DFT results

Compound	Space group	System	Theory	Result	measured
Ag4 Hg3 Se9 Sn2	P1, #1	-	G0W0@r2SCAN, before the exciton	computed G0W0 band gap without excitonic effects 1.02 eV	-
Al1 H1 Se2	Pm, #6	(101) slab	DFT-r2SCAN	surface formation energy 0.1 J m⁻²	-
Ni1 Si1 Ta1	Pnma, #62	-	DFT-r2SCAN	mean atomic volume 13 Å^3/atom	-
B2 Co1 Fe1	Pmc2_1, #26	-	r2SCAN+DMFT at 600 K with a fixed double counting, paramagnetic	band gap of the paramagnetic state from DMFT 0.0 eV; instantaneous on-site magnetic moment m_inst (DMFT) 1.797 Bohr magnetons; long-lived local magnetic moment (DMFT) 0.64 Bohr magnetons	-
B3 Co1 Mn1	Cmcm, #63	(101) slab	DFT-r2SCAN	surface formation energy 1.8 J m⁻²	-
Ca2 O4 Pb1	Pbam, #55	-	DFT-r2SCAN	heat of formation -2.4 eV per atom	-
O4 Ti3	I4/mmm, #139	-	DFT-r2SCAN	mean atomic volume 10 Å^3/atom	-
Bi2(SO3)2(SO4)	C2/c	-	G0W0@r2SCAN	minimum direct G0W0 band gap (r2SCAN starting point) 6.06 eV; direct QP gap minus fundamental QP gap (G_0W_0 from r2SCAN) 0.10 eV	-
Al1 O5 Ti2	Cmcm, #63	-	r2SCAN+U	heat of formation -3.3 eV per atom	-
Ag1 Ba2 O3	Immm, #71	-	DFT-r2SCAN	mean atomic volume 18 Å^3/atom	-
C1 Nb3 Ni3	Fd-3m, #227	-	DFT-r2SCAN	mean atomic volume 13 Å^3/atom	-
C1 Ga1 Mn3	Pm-3m, #221	-	DFT-r2SCAN	highest magnetic moment on any atom 3.07 Bohr magnetons; saturation magnetization 0.00 T; spin polarization ratio at the Fermi energy (absolute value) 0.00 %; magnetic energy difference ΔE = E_other − EFM (lowest-energy other order) -16 meV per magnetic atom	ordered moment 1.8 μB (for Mn, in the antiferromagnetic state, by neutron diffraction), saturation moment per atom 0.6622 μB (powder, in a saturating field, 4.2 K, high-field magnetisation)